First-principles data

When KScTe2 [R-3m] is calculated with MS1, the enthalpy of formation is -1.36 eV/atom.
When SrAgPt2Sn [I-4m2] (on the lattice of SrMgPt2Sn) is calculated with DFT-HSE06, the computed band gap E<sub>g</sub> is 0.00 eV.
We ran DFT-r2SCAN on Cu<sub>2</sub>HgIn<sub>2</sub>S<sub>5</sub> [Cm] and found that its V/N is 22.1 Å³/atom.
When LaAu2InO4 [P-3m1] is calculated with SevenNet-0 (machine-learned potential), the elastic stiffness coefficient c<sub>44</sub> is 4.98 GPa and the Poisson's ratio from the Hill-averaged bulk and shear moduli is 0.421.
We ran DFT-PBEsol on B<sub>2</sub>AsN [P-4m2] (under 2 GPa pressure) (remark: without LO-TO splitting) and found that its maximum zone-center phonon frequency (no LO-TO splitting) is 843 cm⁻¹.
When SrCaSeTe [R3m] is calculated with DFT-PBEsol, the enthalpy of formation is -1.86 eV/atom.
We ran vdW-DF2 on Bi<sub>2</sub>Sn<sub>3</sub>As<sub>6</sub> [R3m] and found that its enthalpy of formation is 0.03 eV/atom.
We ran PET-OMat-S (machine-learned potential) on NaAlS<sub>2</sub> [C2/c] and found that its enthalpy of formation is -1.21 eV/atom.
We ran DFT-r2SCAN on SnGeSi<sub>4</sub> [P3m1] (remark: without LO-TO splitting) and found that its maximum zone-center phonon frequency (no LO-TO splitting) is 492 cm⁻¹.
As measured, NaYS2 (R-3m) has a band gap of 4.01 eV (doped, band edge in photoluminescence excitation). We ran PBE0-1/3 on NaYS<sub>2</sub> [R-3m] and found that its computed band gap E<sub>g</sub> is 4.58 eV.
We ran DFT-r2SCAN on chalcopyrite ZnGeSb<sub>2</sub> [I-42d] and found that its V/N is 28.5 Å³/atom.
In experiments on Ba3Lu4O9 (R3), the volume is 16.24 Å³/atom (diffraction). We ran MACE-MPA-0+D3(BJ) (machine-learned potential) on Ba<sub>3</sub>Lu<sub>4</sub>O<sub>9</sub> [R32] and found that its V/N is 16.1 Å³/atom.